Computed values

According to MACE-MPA-0 (machine-learned potential), TiCr3N4 [Pm-3m] (remark: not the ground state) has a formation energy of -0.74 eV atom⁻¹.
According to mBEEF, Nb$_{4}$Co$_{4}$Ga$_{2}$BiSb [I-4] has an atomic volume of 16.2 Å³ per atom.
At the PBEsol level, TiIr$_{7}$ [Fm-3m] (+2% (001) biaxial strain) shows a minimum optical phonon frequency ω$_{min}$ at the Γ point (imaginary modes negative) of 93.76 cm⁻¹.
At the SCAN level, Nb$_{3}$Mo$_{4}$ [R-3m] shows a calculated electronic band gap of 0.00 eV.
According to PET-MAD-S 1.6 (machine-learned potential), cubic BN (-2.4% [001] uniaxial strain) has a strain energy of 6.765 meV/atom and a tension-positive uniaxial stress of -15.35 GPa.
According to SOGGA11, BaPdSn$_{3}$ [Fmm2] has a density of states within about 0.4 eV of the Fermi energy of 0.403 states/eV per atom.
At the HSE06 level, GaAlB$_{2}$N$_{4}$ [Pm] ((010)-plane biaxial strain: +3%, cell clamped out of plane) shows a calculated lowest direct bandgap of 4.890 eV, a strain energy of 32.39 meV/atom and an average of the two in-plane principal stresses (tension taken as positive) of 20.32 GPa.
According to RPA@r²SCAN, NbHfCN [R3m] has a formation energy of -1.19 eV atom⁻¹.
At the HSE06 level, Ga$_{2}$AlP$_{2}$As [I-4m2] (-2.25% (001) biaxial strain) shows a calculated electronic band gap of 1.90 eV.
According to PBEsol, BaZrV$_{2}$O$_{8}$ [P-3m1] has an effective mass of electrons of 1.07 m0.
At the HSE06+D3 level, ε-InSe (-2% [0001] uniaxial strain) shows a calculated lowest direct bandgap of 1.053 eV. In experiments on unstrained InSe (P-6m2), the band gap is 1.31 eV (4 K, near-band-edge photoluminescence peak).
According to PBEsol+D3(BJ), MgCd$_{4}$S$_{2}$Te$_{3}$ [R3m] has a formation energy of -0.48 eV atom⁻¹.
At the HSE06 level, beta-PbO2 [P42/mnm] (+0.75% uniaxial strain along [100]) shows a calculated electronic band gap of 0.39 eV. In experiments on unstrained PbO2 (β, P42/mnm), the optical gap is 1.7 eV.
At the OFR2 level, WIr$_{3}$ [Pm-3m] shows a calculated electronic band gap of 0.00 eV.
At the r²SCAN+D3(BJ)+SOC level, Ba$_{3}$SrNb$_{2}$O$_{9}$ [P-3m1] (-3% (10-10) biaxial strain) shows a calculated lowest direct bandgap of 3.438 eV.
According to PBEsol, LaAgO$_{2}$ [P6$_{3}$/mmc] has a formation energy of -2.20 eV atom⁻¹.
At the PBEsol level, MgZnSeTe [R3m] shows a Debye temperature from elastic constants of 222.6 K.
According to HSE06, Ti2NbWN2 [P4mm] has a density of states within about 0.2 eV of the Fermi energy of 0.486 states/eV per atom.
According to PBEsol, Cs2AgPBr6 [Fm-3m] has a formation energy of -1.08 eV atom⁻¹.
At the r²SCAN level, InGaAl2N4 [No. 166] (+2% biaxial strain in the (0001) plane, other dimensions held) shows an average nearest-neighbor distance of 2.124 Å, a minimum distance from N to its nearest neighbors of 2.085 Å and a first-shell N bond distance (max.) of 2.290 Å.
At the WC level, Ni$_{2}$PbO$_{4}$ [Fd-3m] shows a density of states within about 0.4 eV of the Fermi energy of 0.520 states/eV per atom, a spin polarisation in the vicinity of the Fermi level of 25.89 % and a largest single-site spin moment (m$_{max}$) of 1.258 μB.
According to PBEsol, TiPd2Zn3 [P4mm] has a minimum optical phonon frequency ω$_{min}$ at the Γ point (imaginary modes negative) of 91.93 cm⁻¹.
At the r²SCAN level, Ca$_{2}$PF [Pmmn] shows a static dielectric constant of 13.1.
At the PBEsol level, ZnAlAsS [R3m] shows a K$_{0}$ of 72 GPa.